Calculated properties

compound; space group; system; method; result; experiment
zinc-blende boron phosphide; -; strained +3.38% in shear between [110] and [001]; PBE+D4; m_e* 0.33 mₑ; unstrained BP (zincblende, F-43m): electron mass = 0.67 m_e (300 K)
HfTiSi2; P4/mmm; -; r2SCAN; formation enthalpy -0.50 eV per atom; -
CuGaSe₂ (copper gallium diselenide); R3̄m; -; MS2; calculated smallest valence-to-conduction band gap at the same k-point 0.746 eV; CuGaSe2 (I-42d): band gap = 1.68 eV (bulk)
α-magnesium antimonide; -; -; SCAN; calculated energy band gap 0.46 eV; band gap = 0.82 eV (α, 298 K)
Ru4AlSi3; Im-3m; -; WC; electronic DOS in a window of about ±0.4 eV centered on the Fermi energy 0.247 states/eV per atom; -
BaMg₂Sb₂; P3̄m1; -; LDA; m_e* 0.31 mₑ; -
GaAlN2; P3m1; -; PBE+D3; calculated energy band gap 2.80 eV; -
cristobalite-type boron arsenate; -; +1.5% isotropic strain within the (001) plane; PBE; calculated energy band gap 4.71 eV; -
Ba₃PbSe₄; Pm3̄m; -; PBE; volume per atom 35.3 Å³ per atom; -
AgAl; P6₃/mmc; -; r2SCAN; volume per atom 16.5 Å³ per atom; AgAl (R-3m): volume = 17.18 Å³/atom (diffraction)
VAl₂; P6/mmm; -; r2SCAN; "electronic DOS in a window of about ±0.2 eV centered on the Fermi energy 0.905 states/eV per atom; average Fermi velocity 2.450 10⁵ m/s; directionally averaged bare plasma frequency 3.679 eV; ħω_p,ab 3.653 eV; intraband plasma frequency ω_p (E ∥ c) 3.731 eV; product of resistivity and electron mean free path, averaged over directions 11.42 10⁻¹⁶ Ω m²"; -
antifluorite sodium selenide; -; -; PBEsol on HSE06 bands+SOC; orientation-averaged electron mobility at 300 K 103.5 cm²/(V s); -
Pt (platinum); -; pressurized to 6 GPa; r2SCAN; "electronic DOS in a window of about ±0.2 eV centered on the Fermi energy 1.708 states/eV per atom; average Fermi velocity 4.449 10⁵ m/s; directionally averaged bare plasma frequency 9.049 eV; product of resistivity and electron mean free path, averaged over directions 3.544 10⁻¹⁶ Ω m²"; Pt (fcc, Fm-3m) at ambient pressure: plasma energy = 5.15 eV (optical)
RbYS₂; R3̄m; (0001)-plane biaxial strain: +1.6%, cell clamped out of plane; SevenNet-l3i5 (machine-learned potential); "E_strain 4.425 meV atom⁻¹; mean in-plane normal stress in the tension-positive convention 1.550 GPa"; -
hexagonal tungsten disilicide; P6₄22; -; PET-OMAD-S (machine-learned potential); volume per atom 13.3 Å³ per atom; WSi2 (I4/mmm): volume = 13.48 Å³/atom (diffraction)
Al₃P₂As; I4̄m2; -; r2SCAN; direction-averaged hole mass m_h (harmonic mean) 0.332 mₑ; -